Calculated properties

When AlCoMnTa (#216) is calculated with LDA, the energy of formation is -0.43 eV/atom.
We ran PET-MAD-S 1.6 (machine-learned potential) on GeNb2Sn (#187) and found that its energy of formation is -0.18 eV/atom.
We ran PET-OMat-S (machine-learned potential) on FeWZn2 (#123) and found that its energy of formation is 0.17 eV/atom.
We ran MS2 on BrCs2I5Pb (#107) (remark: doubtful: it includes the strain energy of another functional's geometry) and found that its energy of formation is -1.05 eV/atom.
When a 2D slab of tantalum(IV) selenide (TaSe2) is calculated with PET-OMat-S (machine-learned potential), the energy of formation is -0.79 eV/atom.
We ran rev-vdW-DF2 on HfMoS2Te2 (#156) and found that its energy of formation is -0.79 eV/atom.
We ran PBEsol on yttrium indate (YInO3) (#155) and found that its energy of formation is -2.59 eV/atom.
When NiO3Zn2 (#164) is calculated with PBE, the energy of formation is -1.03 eV/atom.
When AgCl2Cu (#123) is calculated with AM05, the energy of formation is -0.27 eV/atom.
When CoNi2Pd (#12) is calculated with PBE, the energy of formation is 0.05 eV/atom.
We ran r2SCAN on Cu3SSe2 (#63) and found that its energy of formation is -0.25 eV/atom.
When beta-trisilicon tetranitride (#176) (P63 starting geometry) is calculated with PBE+D3 (remark: doubtful: it includes the strain energy of another functional's geometry), the energy of formation is -1.23 eV/atom. Measurements on it find a formation enthalpy of -1.226 eV/atom (powder, 298.15 K, fluorine combustion calorimetry).
When Ba2NbO6Ti (#123) is calculated with r2SCAN, the energy of formation is -3.28 eV/atom.
When ErPbZn (#216) is calculated with PBEsol (remark: not the ground state), the energy of formation is -0.36 eV/atom.
When Al3Ge2 (P4/mbm) is calculated with PBE, the energy of formation is 0.18 eV/atom.
When BaPbAsI (Pmm2) is calculated with rev-vdW-DF2, the energy of formation is -0.78 eV/atom.
We ran r2SCAN on Ge4SSe2Te (Cm) (remark: doubtful: it includes the strain energy of another functional's geometry) and found that its energy of formation is -0.15 eV/atom.
When Al2Ga3InN3P3 (#157) is calculated with PBE, the energy of formation is -0.40 eV/atom.
We ran PBEsol on Cu2IrNi (#99) and found that its energy of formation is 0.07 eV/atom.
When Hf5Te4 (#87) is calculated with LAK (remark: doubtful: it includes the strain energy of another functional's geometry), the energy of formation is -0.55 eV/atom.
We ran optB86b-vdW on rock salt hafnium(IV) carbide (#225) and found that its energy of formation is -1.08 eV/atom. In experiments on it, the formation enthalpy is -230.1 kJ/mol (298 K).
We ran SCAN on GaInO6Y2 (#187) (remark: doubtful: it includes the strain energy of another functional's geometry) and found that its energy of formation is -2.96 eV/atom.
When HfPt2SeTe5 (P3m1) is calculated with MACE-MPA-0 (machine-learned potential) (remark: doubtful: it includes the strain energy of another functional's geometry), the energy of formation is -0.62 eV/atom.
We ran PBEsol on ZrVCN (P4/mmm) (remark: doubtful) and found that its energy of formation is -1.05 eV/atom.